PBEsol on HSE06 bands with spin–orbit coupling gives GaAlBAs3 [P3m1, trigonal] an electron mobility at 300 K (mean over directions) of 1392 cm²/(V s), an electron mobility at 300 K (in the basal plane) of 1861 cm²/(V s), an electron mobility at 300 K (along c) of 453.5 cm²/(V s), an electron mobility at 300 K (in the strained plane, on average) of 1861 cm²/(V s), an electron mobility at 300 K (normal to the strained plane) of 453.5 cm²/(V s) and a hole mobility at 300 K (mean over directions) of 771.2 cm²/(V s).
PBEsol on HSE06 bands with spin–orbit coupling gives 3R-MoSe2 an electron mobility at 300 K (mean over directions) of 153.7 cm²/(V s), an electron mobility at 300 K (in the basal plane) of 140.9 cm²/(V s), an electron mobility at 300 K (along c) of 179.3 cm²/(V s), an electron mobility at 300 K (along the stress) of 140.9 cm²/(V s), an electron mobility at 300 K (across the stress, on average) of 160.1 cm²/(V s) and a hole mobility at 300 K (mean over directions) of 189.8 cm²/(V s). As measured, MoSe2 (P63/mmc) has an electron mobility of 15 cm²/(V s) (298 K, n-type) and an electron mobility of 175 cm²/(V s) (single crystal, in the basal plane, 295 K, Hall mobility, Hall effect).